Simulation summary

Calculations on V₂MoGe₆ (#21) with r²SCAN (remark: metallic, and in good metals electrons carry most of the heat) yield a bulk-to-shear modulus ratio of 1.24, a longitudinal elastic wave velocity (vl) of 6.17 km s⁻¹, a vt of 3.84 km s⁻¹, a vm of 4.23 km s⁻¹, a Debye temperature of 514 K and a minimum phonon thermal conductivity of 1.3 W/mK. Calculations on CaYIr₄Ge₄ (#123) with r²SCAN (remark: metallic, and in good metals electrons carry most of the heat) yield a bulk-to-shear modulus ratio of 1.83, a longitudinal elastic wave velocity (vl) of 4.79 km s⁻¹, a vt of 2.69 km s⁻¹, a vm of 2.99 km s⁻¹, a Debye temperature of 342 K and a minimum phonon thermal conductivity of 0.83 W/mK. With r²SCAN, we obtain for Ag2Cu(NO3)4 (P-1) a bulk-to-shear modulus ratio of 3.41, a longitudinal elastic wave velocity (vl) of 2.87 km s⁻¹, a vt of 1.32 km s⁻¹, a vm of 1.48 km s⁻¹, a Debye temperature of 190 K and a minimum phonon thermal conductivity of 0.57 W/mK. With r²SCAN+U, we obtain for Cr₄OF₁₁ (#1) a bulk-to-shear modulus ratio of 0.99, a longitudinal elastic wave velocity (vl) of 5.49 km s⁻¹, a vt of 3.60 km s⁻¹, a vm of 3.94 km s⁻¹, a Debye temperature of 521 K and a minimum phonon thermal conductivity of 1.4 W/mK. With r²SCAN+rVV10, we obtain for ordered MgTe₀.₇₅Se₀.₂₅ (#160) a bulk-to-shear modulus ratio of 2.94, a longitudinal elastic wave velocity (vl) of 4.01 km s⁻¹, a vt of 1.94 km s⁻¹, a vm of 2.18 km s⁻¹, a Debye temperature of 206 K and a minimum phonon thermal conductivity of 0.44 W/mK. With r²SCAN, we obtain for Mg₄B₆O₁₃ (#217) a bulk-to-shear modulus ratio of 1.97, a longitudinal elastic wave velocity (vl) of 10.2 km s⁻¹, a vt of 5.62 km s⁻¹, a vm of 6.26 km s⁻¹, a Debye temperature of 893 K and a minimum phonon thermal conductivity of 2.7 W/mK. With r²SCAN, we obtain for B1 CdSe a bulk-to-shear modulus ratio of 2.06, a longitudinal elastic wave velocity (vl) of 4.09 km s⁻¹, a vt of 2.22 km s⁻¹, a vm of 2.48 km s⁻¹, a Debye temperature of 260 K and a minimum phonon thermal conductivity of 0.59 W/mK. In the lab, CdSe (P63mc) shows a longitudinal speed of sound of 3.86 km/s (single crystal, 300 K, piezoelectrically active mode), a transverse speed of sound of 1.54 km/s (300 K), a mean speed of sound of 1.831 km/s (polycrystal, 295 K, ultrasonic pulse-echo) and a Debye temperature of 181 K. Calculations on ScMnPd₂ (#225) with r²SCAN (remark: metallic, and in good metals electrons carry most of the heat) yield a bulk-to-shear modulus ratio of 4.14, a longitudinal elastic wave velocity (vl) of 4.62 km s⁻¹, a vt of 1.98 km s⁻¹, a vm of 2.23 km s⁻¹, a Debye temperature of 262 K and a minimum phonon thermal conductivity of 0.74 W/mK. With r²SCAN+rVV10, we obtain for Cd₂As₃I (#15) a bulk-to-shear modulus ratio of 1.98, a longitudinal elastic wave velocity (vl) of 3.55 km s⁻¹, a vt of 1.95 km s⁻¹, a vm of 2.17 km s⁻¹, a Debye temperature of 217 K and a minimum phonon thermal conductivity of 0.46 W/mK. With r²SCAN+rVV10, we obtain for Y₃ZnTe (#12) (remark: metallic, and in good metals electrons carry most of the heat) a bulk-to-shear modulus ratio of 1.73, a longitudinal elastic wave velocity (vl) of 4.36 km s⁻¹, a vt of 2.49 km s⁻¹, a vm of 2.77 km s⁻¹, a Debye temperature of 275 K and a minimum phonon thermal conductivity of 0.58 W/mK. Calculations on chalconatronite (Na₂Cu(CO₃)₂·3H₂O) with r²SCAN+rVV10 yield a bulk-to-shear modulus ratio of 2.79, a longitudinal elastic wave velocity (vl) of 4.88 km s⁻¹, a vt of 2.40 km s⁻¹, a vm of 2.70 km s⁻¹, a Debye temperature of 375 K and a minimum phonon thermal conductivity of 1.2 W/mK. Calculations on Nb2CrMn3 (R-3m) with r²SCAN (remark: metallic, and in good metals electrons carry most of the heat) yield a bulk-to-shear modulus ratio of 1.26, a longitudinal elastic wave velocity (vl) of 5.86 km s⁻¹, a vt of 3.64 km s⁻¹, a vm of 4.01 km s⁻¹, a Debye temperature of 493 K and a minimum phonon thermal conductivity of 1.2 W/mK. Calculations on PdSe6Br2 (P-1) with r²SCAN+rVV10 yield a bulk-to-shear modulus ratio of 2.06, a longitudinal elastic wave velocity (vl) of 2.61 km s⁻¹, a vt of 1.42 km s⁻¹, a vm of 1.58 km s⁻¹, a Debye temperature of 157 K and a minimum phonon thermal conductivity of 0.34 W/mK. Calculations on BaCaPd₂In₄ (#38) with r²SCAN (remark: metallic, and in good metals electrons carry most of the heat) yield a bulk-to-shear modulus ratio of 2.06, a longitudinal elastic wave velocity (vl) of 3.49 km s⁻¹, a vt of 1.89 km s⁻¹, a vm of 2.11 km s⁻¹, a Debye temperature of 216 K and a minimum phonon thermal conductivity of 0.48 W/mK. With r²SCAN, we obtain for Y₂CoIrZn (#44) (remark: metallic, and in good metals electrons carry most of the heat) a bulk-to-shear modulus ratio of 2.72, a longitudinal elastic wave velocity (vl) of 4.24 km s⁻¹, a vt of 2.11 km s⁻¹, a vm of 2.36 km s⁻¹, a Debye temperature of 262 K and a minimum phonon thermal conductivity of 0.65 W/mK. With r²SCAN, we obtain for BaPdIrO6 (P312) a bulk-to-shear modulus ratio of 2.74, a longitudinal elastic wave velocity (vl) of 4.73 km s⁻¹, a vt of 2.34 km s⁻¹, a vm of 2.63 km s⁻¹, a Debye temperature of 317 K and a minimum phonon thermal conductivity of 0.86 W/mK. With r²SCAN, we obtain for MgPd7 (Fm-3m) (remark: metallic, and in good metals electrons carry most of the heat) a bulk-to-shear modulus ratio of 3.35, a longitudinal elastic wave velocity (vl) of 4.65 km s⁻¹, a vt of 2.15 km s⁻¹, a vm of 2.42 km s⁻¹, a Debye temperature of 292 K and a minimum phonon thermal conductivity of 0.82 W/mK. With r²SCAN+U, we obtain for Bi₄MnFe₃O₁₂ (#1) a bulk-to-shear modulus ratio of 2.31, a longitudinal elastic wave velocity (vl) of 4.49 km s⁻¹, a vt of 2.35 km s⁻¹, a vm of 2.63 km s⁻¹, a Debye temperature of 337 K and a minimum phonon thermal conductivity of 0.95 W/mK. With r²SCAN, we obtain for Mg₂Rh₅Si₂Sb (#127) (remark: metallic, and in good metals electrons carry most of the heat) a bulk-to-shear modulus ratio of 2.18, a longitudinal elastic wave velocity (vl) of 5.76 km s⁻¹, a vt of 3.08 km s⁻¹, a vm of 3.44 km s⁻¹, a Debye temperature of 412 K and a minimum phonon thermal conductivity of 1.1 W/mK. Calculations on SrNi2(PO4)2 (R-3) with r²SCAN+U yield a bulk-to-shear modulus ratio of 1.52, a longitudinal elastic wave velocity (vl) of 5.89 km s⁻¹, a vt of 3.48 km s⁻¹, a vm of 3.86 km s⁻¹, a Debye temperature of 513 K and a minimum phonon thermal conductivity of 1.4 W/mK. With r²SCAN, we obtain for YAu4 (I4/m) (remark: metallic, and in good metals electrons carry most of the heat) a bulk-to-shear modulus ratio of 4.51, a longitudinal elastic wave velocity (vl) of 3.25 km s⁻¹, a vt of 1.35 km s⁻¹, a vm of 1.52 km s⁻¹, a Debye temperature of 169 K and a minimum phonon thermal conductivity of 0.46 W/mK. Calculations on TiW2Ir9 (P4/mmm) with r²SCAN (remark: metallic, and in good metals electrons carry most of the heat) yield a bulk-to-shear modulus ratio of 1.53, a longitudinal elastic wave velocity (vl) of 5.67 km s⁻¹, a vt of 3.35 km s⁻¹, a vm of 3.71 km s⁻¹, a Debye temperature of 454 K and a minimum phonon thermal conductivity of 1.2 W/mK. Calculations on Y₂Te₃ (#12) with r²SCAN+rVV10 yield a bulk-to-shear modulus ratio of 1.52, a longitudinal elastic wave velocity (vl) of 3.58 km s⁻¹, a vt of 2.12 km s⁻¹, a vm of 2.35 km s⁻¹, a Debye temperature of 215 K and a minimum phonon thermal conductivity of 0.41 W/mK. Calculations on Y₂PdGe (#11) with r²SCAN (remark: metallic, and in good metals electrons carry most of the heat) yield a bulk-to-shear modulus ratio of 1.97, a longitudinal elastic wave velocity (vl) of 4.75 km s⁻¹, a vt of 2.61 km s⁻¹, a vm of 2.91 km s⁻¹, a Debye temperature of 305 K and a minimum phonon thermal conductivity of 0.69 W/mK. Calculations on CuAu-ordered CuInSe₂ with r²SCAN+rVV10 yield a bulk-to-shear modulus ratio of 2.85, a longitudinal elastic wave velocity (vl) of 4.07 km s⁻¹, a vt of 1.99 km s⁻¹, a vm of 2.23 km s⁻¹, a Debye temperature of 230 K and a minimum phonon thermal conductivity of 0.54 W/mK. In experiments on CuInSe2 (I-42d), the transverse speed of sound is 1.982 km/s (polycrystal, 295 K, ultrasonic pulse-echo) and the mean speed of sound is 2.338 km/s. In experiments on CuInSe2 (chalcopyrite, I-42d), the Debye temperature is 221.9 K. In experiments on CuInSe2 (diamond-like, I-42d), the longitudinal speed of sound is 3.77 km/s (literature experiment). With r²SCAN+rVV10, we obtain for C₁₈H₄₈GeSi₄ (#146) a bulk-to-shear modulus ratio of 1.89, a longitudinal elastic wave velocity (vl) of 3.84 km s⁻¹, a vt of 2.14 km s⁻¹, a vm of 2.38 km s⁻¹, a Debye temperature of 343 K and a minimum phonon thermal conductivity of 1.1 W/mK. With r²SCAN, we obtain for ScFeZn₁₁ (#12) (remark: metallic, and in good metals electrons carry most of the heat) a bulk-to-shear modulus ratio of 2.04, a longitudinal elastic wave velocity (vl) of 4.77 km s⁻¹, a vt of 2.60 km s⁻¹, a vm of 2.90 km s⁻¹, a Debye temperature of 353 K and a minimum phonon thermal conductivity of 0.93 W/mK. With r²SCAN, we obtain for Cr₅Te₄Se₄ (#12) (remark: metallic, and in good metals electrons carry most of the heat) a bulk-to-shear modulus ratio of 1.92, a longitudinal elastic wave velocity (vl) of 3.76 km s⁻¹, a vt of 2.09 km s⁻¹, a vm of 2.32 km s⁻¹, a Debye temperature of 242 K and a minimum phonon thermal conductivity of 0.54 W/mK. Calculations on Sc2CuAg (Fm-3m) with r²SCAN (remark: metallic, and in good metals electrons carry most of the heat) yield a bulk-to-shear modulus ratio of 2.42, a longitudinal elastic wave velocity (vl) of 4.94 km s⁻¹, a vt of 2.55 km s⁻¹, a vm of 2.86 km s⁻¹, a Debye temperature of 322 K and a minimum phonon thermal conductivity of 0.80 W/mK. With r²SCAN, we obtain for Ti₄InGaC₂ (#187) (remark: metallic, and in good metals electrons carry most of the heat) a bulk-to-shear modulus ratio of 1.28, a longitudinal elastic wave velocity (vl) of 7.12 km s⁻¹, a vt of 4.40 km s⁻¹, a vm of 4.86 km s⁻¹, a Debye temperature of 596 K and a minimum phonon thermal conductivity of 1.5 W/mK. Calculations on La₅Sb₂AsN (#123) with r²SCAN+rVV10 (remark: metallic, and in good metals electrons carry most of the heat) yield a bulk-to-shear modulus ratio of 1.98, a longitudinal elastic wave velocity (vl) of 4.25 km s⁻¹, a vt of 2.34 km s⁻¹, a vm of 2.60 km s⁻¹, a Debye temperature of 250 K and a minimum phonon thermal conductivity of 0.52 W/mK. Calculations on Sr₂CaAlO (#123) with r²SCAN+rVV10 (remark: metallic, and in good metals electrons carry most of the heat) yield a bulk-to-shear modulus ratio of 1.49, a longitudinal elastic wave velocity (vl) of 5.15 km s⁻¹, a vt of 3.06 km s⁻¹, a vm of 3.39 km s⁻¹, a Debye temperature of 342 K and a minimum phonon thermal conductivity of 0.72 W/mK.